Computed values

O_{N} in Ca3WN3 in P63/m (1 in 12) was studied in DFT-HSE06, where its substitutional energy equals -1.88 eV.
Within optB88-vdW, a neutral Zn-on-V antisite in VCuZn6 in P4/mmm (32-atom cell, from the pure elements) (remark: doubtful: it includes the strain energy of another functional's geometry) is found to have an energy of formation of 0.55 eV.
Neutral V_{Ge} in SrMg2PtGe in I4mm (25-atom cell, from the pure elements) was studied in DFT-PBEsol, where its energy of formation equals 1.47 eV.
In3Al2P3Sb2 (11-20) in R3m (4.2 Å film) was studied in DFT-r2SCAN, where its surface energy σ equals 0.47 J/m².
Within rMS-RPBEl, Sb_{Cu} (site 1 of 2) in enargite (Cu3AsS4) (1 in 12) (remark: doubtful: it includes the strain energy of another functional's geometry) is found to have a substitutional energy of 1.43 eV.
VSCl in C2/m was studied in DFT-r2SCAN, where its near-Fermi-level density of states (DOS, window half-width ≈ 0.2 eV) equals 0.536 states/eV per atom.
Within PBEsol+D3(BJ), LiAlO2 (110) in I41/amd (6.9 Å film) is found to have a valence band maximum below the vacuum level of 5.57 eV.
Within DFT-r2SCAN, Li_{Ge} in A15 Nb3Ge (12.5% Li) (remark: doubtful: the average over energy may be far from the value at the Fermi level itself, and can even change the other way) is found to have a near-Fermi-level density of states (DOS, window half-width ≈ 0.4 eV) of 1.054 states/eV per atom.
ZnIn4Ga5 in P1 was studied in DFT-r2SCAN (remark: doubtful), where its near-Fermi-level density of states (DOS, window half-width ≈ 0.4 eV) equals 0.377 states/eV per atom.
A neutral O interstitial in LiScPb2O6 in R3 (40-atom cell, from the pure elements) was studied in WC (remark: doubtful: it includes the strain energy of another functional's geometry), where its energy of formation equals 1.22 eV.
Ca3Mg2In3 (100) in Immm (11.7 Å film) was studied in DFT-r2SCAN, where its work function φ equals 3.54 eV.
Within DFT-r2SCAN, Ga_{Sn} in Au2Zn3Sn2 in P63/mmc (1 in 12) is found to have a substitutional energy of -0.28 eV.
Within RS-DDH+SOC, neutral V_{O} (4-fold site) in Sr2CdTeO6 in C2/m (30-atom cell) is found to have a calculated maximum gap around the Fermi energy of 3.465 eV and a calculated energy gap between occupied and unoccupied states of 3.465 eV. Experimentally, undoped Sr2CdTeO6 (P21/c) has a band gap of 3.8 eV (powder, diffuse reflectance).
Within DFT-r2SCAN, Zr substituting for Ca in scheelite-type CaMoO4 in I41/a (1 in 4) is found to have a total spin magnetic moment of the cell of 2 μB.
B_{C} (next to 3 Si and 1 Ti) in NbTi2Si2C5 in P3m1 (1 in 15) was studied in DFT-r2SCAN, where its near-Fermi-level density of states (DOS, window half-width ≈ 0.4 eV) equals 0.267 states/eV per atom.
Within PET-OMat-S (machine-learned potential), GdCu2Ge2 in I4/mmm is found to have a compression modulus of 96 GPa.
β-RbSiH3 was studied in DFT-HSE06, where its calculated min. direct gap equals 3.085 eV.
The (001) surface of Fe8Sn in I4/mmm (5.3 Å film) was studied in DFT-PBEsol, where its net spin moment equals 2.25 μB/atom.
Within DFT-r2SCAN, neutral As_{In} (site 3 of 3) in In6N5As in P31m (36-atom cell) is found to have an average nearest-neighbor outward relaxation at the defect site of 0.014 Å and a maximum atomic displacement in the host lattice of 0.220 Å.
Within DFT-HSE06, Zn_{Ga} in Sc3RuGa2Al3 in P31m (1 in 6) is found to have a near-Fermi-level density of states (DOS, window half-width ≈ 0.4 eV) of 0.451 states/eV per atom.
Te_{Ir} in Ba2IrO4 in I4/mmm (1 in 5) was studied in r2SCAN+SOC, where its substitutional energy equals -0.16 eV.
Within DFT-PBEsol, neutral V_{Ti} in Fr4TiSe4 in I-42m (36-atom cell, from the pure elements) is found to have an energy of formation of 7.51 eV.
Co4PdAl5 in P4/mmm was studied in DFT-r2SCAN (remark: without LO-TO splitting), where its highest Γ-point phonon frequency equals 426 1/cm.
Zr3Ta2C5 (100) in C2/m (18.7 Å film) was studied in r2SCAN+SOC, where its work function φ equals 4.67 eV.